Simulation summary

At the HSE06 level, tetragonal SrEuBr2F2 (P4mm, no. 99) shows a computed minimum direct band gap of 3.44 eV.
According to r²SCAN, tetragonal ScMg2Ge (P4/mmm, no. 123) has a bare intraband plasma frequency ħω_p of 4.82 eV, a minimum unscreened plasma energy over polarizations of 4.32 eV, an energy of the lowest-lying plasmon of 14.06 eV, a percentage of solar radiation absorbed by an opaque slab of 45 %, a luminous transmittance of a 10 nm thick film of 22 % and a width of the photon-energy range with hyperbolic dispersion of 0.00 eV.
At the r2SCAN+rVV10 level, Rb3HCl2 (P-3m1) shows a shortest Rb–H bond length of 3.06 angstrom and a shortest Rb–Cl bond length of 3.25 angstrom.
According to r²SCAN, tetragonal Hf2TaCo (P4/mmm, no. 123) has an interband part of Im ε(ω) at a photon energy of 3 eV of 16 and an interband part of Im ε(ω) at a photon energy of 5 eV of 11.
According to r2SCAN+rVV10 shifted to the HSE06 gap, monoclinic LiPdPaTe3 (P2_1/m, no. 11) has a refractive index at 589 nm for light polarized at 26° to a of 3.33, a RI at 589 nm (18° from the c axis) of 3.99 and a n (E ∥ b, λ = 589 nm) of 4.27.
According to r2SCAN+rVV10, monoclinic Rb2Y2PaTe6 (C2/m, no. 12) has a valence band edge splitting ΔE_v between spin channels of 0.88 eV and a conduction band edge splitting ΔE_c between spin channels of 0.10 eV.
According to r2SCAN+rVV10, Cd3GeBr8 (R-3m) has a Cd-site V_zz of 0.71 ×10²¹ V/m², a cadmium electric field gradient (EFG) asymmetry parameter of 0.46, a Ge-site V_zz of 0.77 ×10²¹ V/m², a germanium electric field gradient (EFG) asymmetry parameter of 0.00, a Ge quadrupolar coupling magnitude of 3.66 MHz and a position of the highest-frequency peak in the germanium NQR spectrum of 0.610 MHz.
According to r²SCAN, alpha-SnWO4 has a modulus of rigidity (G) of 43.7 GPa, a tensile modulus of 111 GPa, a Poisson's ratio σ of 0.27, a crystal density of 7.36 g/cm3, a bulk modulus B of 81.5 GPa and a universal anisotropy index (5G_V/G_R + K_V/K_R − 6) of 0.63. Experiment gives SnWO4 (Pnna) a bulk modulus of 73.6 GPa (synchrotron powder XRD in a diamond-anvil cell).
At the r²SCAN level, hexagonal Sc2Zr3Sb3 (P6_3/mcm, no. 193) shows a magnitude of the Sc spin magnetic moment with spin-orbit coupling of 0.34 Bohr magnetons.
According to r²SCAN, tetragonal WRh5Zn4 (P4/mmm, no. 123) has a bulk modulus K of 217 GPa.
At the r²SCAN level, tetragonal CrRh2Cu (P4/mmm, no. 123) shows a bulk modulus K of 202 GPa.
At the r²SCAN level, orthorhombic CaIrGe (Pnma, no. 62) shows a Bader partial charge averaged over Ca sites of 1.36 e, a Bader partial charge averaged over Ir sites of -1.30 e and a Bader partial charge averaged over Ge sites of -0.06 e.
According to r2SCAN+U, triclinic CuCr2O6 (P-1, no. 2) has an electron density-of-states effective mass of 3.8 m0, a CB effective density of states at 300 K of 1.9e+20 cm^-3, an energy distance to the next-lowest conduction band with the same spin orientation of 0.32 eV, a ΔE from CBM to opposite-spin CBM of 1.11 eV, a m_h of 1.6 m0 and a density of states effective mass of holes of 1.9 m0.
According to r²SCAN, orthorhombic ScRhIrZn (Pmmm, no. 47) has a C44 of 75.8 GPa, a C55 of 94.8 GPa and a C66 of 91.7 GPa.
According to r²SCAN, triclinic Au8ZnAl2 (P-1, no. 2) has a volume per atom of 17 A^3/atom.
At the r2SCAN+rVV10 level, monoclinic CsCrSnS4 (Pm, no. 6) shows a shortest Cr–S bond length of 2.43 angstrom, a shortest Sn–S bond length of 2.52 angstrom and a shortest Cs–S bond length of 3.43 angstrom.